Benchmark for Li2SO4·H2O (P21)

### Volume
| source | value | notes |
|---|---|---|
| r²SCAN+D4 | 9.902 Å³/atom | calculated |
| vdW-DF-cx | 10.51 Å³/atom | calculated |
| RPBE | 11.56 Å³/atom | calculated |
| rVV10 | 10.24 Å³/atom | calculated |
| r2SCAN | 10.23 Å³/atom | calculated |
| HSE06 | 10.48 Å³/atom | calculated |
| PBE0 | 10.46 Å³/atom | calculated |
| PBE | 10.82 Å³/atom | calculated |
| revPBE+D3 | 9.97 Å³/atom | calculated |
| vdW-DF2 | 10.66 Å³/atom | calculated |
| LDA | 9.55 Å³/atom | calculated |
| BLYP | 11.05 Å³/atom | calculated |
| r²SCANh | 10.16 Å³/atom | calculated |
| PBEsol | 10.31 Å³/atom | calculated |
| expt. | 10.33 Å³/atom | diffraction |

### Bulk modulus
| source | value | notes |
|---|---|---|
| r2SCAN | 30.7 GPa | calculated |
| expt. | 25.4 GPa | single crystal, 298 K, Reuss value from measured single-crystal elastic constants |

### Static dielectric constant
| source | value | notes |
|---|---|---|
| B3LYP | 4.88 | calculated |
| PBEsol | 5.12 | calculated |
| PBE0 | 4.98 | calculated |
| PBE+D3 | 5.72 | calculated |
| r2SCAN | 5.2 | calculated |
| revPBE+D3 | 5.18 | calculated |
| revPBE | 5.51 | calculated |
| HSE06 | 5 | calculated |
| r²SCAN0 | 5.1 | calculated |
| HSEsol | 4.89 | calculated |
| LDA | 5.09 | calculated |
| PBE | 5.23 | calculated |
| r²SCAN+D4 | 5.75 | calculated |
| RPBE | 5.61 | calculated |
| expt. | 6.5 | 298 K, component 33 |
| expt. | 5.6 | 298 K, epsilon11 component |
| expt. | 10.3 | 298 K, component eps22 |
| expt. | 10 | single crystal, thickness direction of transducer element |